With r2SCAN, we obtain for monoclinic Rh$_6$PdCu (space group C2/m) a DOS near E$_F$ (about ±0.2 eV) of 1.328 states/eV per atom. With r2SCAN, we obtain for Sc6SnGeS4 (space group C2/m) (+1% uniaxial strain along [010]) a DOS near E$_F$ (about ±0.4 eV) of 0.503 states/eV per atom, an E$_{strained}$ − E$_{unstrained}$ of 0.648 meV per atom and a stress along the uniaxial loading direction (positive for tension) of 0.976 GPa. With PET-MAD-S 1.6 (machine-learned potential), we obtain for tetragonal Au$_2$SnSb (space group P4/mmm) (-0.8% strain applied along the [110] axis) an E$_{strained}$ − E$_{unstrained}$ of 0.591 meV per atom and a stress along the uniaxial loading direction (positive for tension) of -0.988 GPa. Calculations on MnSeSN3Cl2 (space group P-1) with rev-vdW-DF2 yield a total magnetic moment per atom of 0.25 μB/atom. Calculations on NaAcPb2S4 (space group Cccm) with r2SCAN yield an energy relative to the I4/mmm ordering of 21.26 meV per atom. With SevenNet-l3i5 (machine-learned potential), we obtain for PdSn3P4 (space group Pmm2) a volume per atom of 25.1 Å^3/atom. With rVV10, we obtain for monoclinic C$_{28}$H$_{20}$F$_4$N$_6$ (space group P2$_1$/m) (P = 1.5 GPa) (remark: doubtful: the gap is so narrow that the bands may be crossed or inverted) a calculated lowest direct bandgap of 0.083 eV. In experiments on C28H20F4N6 (P21/m) at ambient pressure, the optical gap is 0.81 eV (optical charge-transfer band). With PBEsol, we obtain for L21 TiCo$_2$Al a volume per atom of 12.0 Å^3/atom. Calculations on tetragonal FeCdGe$_2$As$_4$ (space group I$\bar{4}$) with MACE-MPA-0 (machine-learned potential) (remark: without LO-TO splitting) yield a highest-frequency Γ mode without LO–TO splitting of 233 1/cm. Calculations on trigonal TiWAl$_{10}$ (space group P312) with PET-OMat-S (machine-learned potential) yield a lowest ω$_{opt}$(Γ) (< 0 if imaginary) of 135.3 1/cm. With HSE06, we obtain for monoclinic CdMnSe$_2$ (space group Cm) a maximum local spin moment of 4.481 μ_B. Calculations on monoclinic C$_5$H$_5$BrIN (space group P2$_1$/m) with PET-MAD-S 1.6+D3(BJ) (machine-learned potential) yield a lowest ω$_{opt}$(Γ) (< 0 if imaginary) of 25.72 1/cm. With HSE12s, we obtain for V2CrMn3 (space group R-3m) (remark: without LO-TO splitting) a highest-frequency Γ mode without LO–TO splitting of 431 1/cm. Calculations on monoclinic ordered HfSe$_{2.5}$S$_{0.5}$ (space group Pm) with r2SCAN+D3(BJ) yield a ρ of 7.099 g/cm^3, an avg. NN distance r$_{NN}$ of 2.482 angstrom, a cell length a of 5.350 angstrom, a b lattice parameter of 3.698 angstrom, a lattice parameter c of 9.343 angstrom and an angle between the a and c axes of the conventional cell of 97.32 degrees. With HSE06, we obtain for rock-salt ScN (space group Fm-3m) (+1.5% biaxial strain in the (110) plane) a volume per atom of 11.6 Å^3/atom. Experimentally, unstrained ScN (Fm-3m) has a volume of 11.46 Å³/atom (diffraction). With GW (G0W0@r2SCAN), we obtain for rhombohedral ordered Mg$_{0.8}$Zn$_{0.2}$S (space group R3m) (+1.5% strain applied along the [11$\bar{2}$0] axis) a calculated bandgap energy of 4.39 eV. Calculations on tetragonal ErAgTe$_2$ (space group P$\bar{4}$2$_1$m) with HSE06 yield a maximum local spin moment of 2.997 μ_B. With PET-OMat-S (machine-learned potential), we obtain for B6NAs5 (space group Pmm2) a volume per atom of 12.5 Å^3/atom. Calculations on tetragonal Mo$_2$Al$_3$ (space group I4/mmm) (P = 6 GPa) with PET-OMAD-S (machine-learned potential) yield a volume per atom of 14.6 Å^3/atom. Calculations on orthorhombic KInS$_2$ (space group Pna2$_1$) (biaxially strained by +1% in the (100) plane) with revPBE0 yield a calculated bandgap energy of 3.85 eV. With PBE0, we obtain for Ag3PO4 (space group P-43n) (+0.75% biaxial strain in the (001) plane) an E$_{onset}$ (α = 10 μm⁻¹) of 5.364 eV, an optical reflectivity at a wavelength of 589 nm of 9.144 %, an optical constant n at 589 nm of 1.867, an extinction coefficient k at 589 nm of 0.000, an optical constant n at 193 nm of 2.186 and an extinction coefficient k at 193 nm of 0.276. In the lab, unstrained Ag3PO4 (cubic H2_1, P-43n) shows a refractive index of 1.975 (at 589 nm). With r2SCAN, we obtain for monoclinic Y$_3$LuC$_3$ (space group Cc) a mean distance d$_{avg}$ of the 3 nearest atoms from the Y site of 2.430 angstrom. With HSE12, we obtain for orthorhombic Zr$_2$N$_2$Te (space group Immm) a calculated bandgap energy of 1.35 eV. With PBEsol, we obtain for monoclinic AuCu$_3$Sn$_4$ (space group C2/m) a ΔH$_f$ of -0.11 eV atom⁻¹.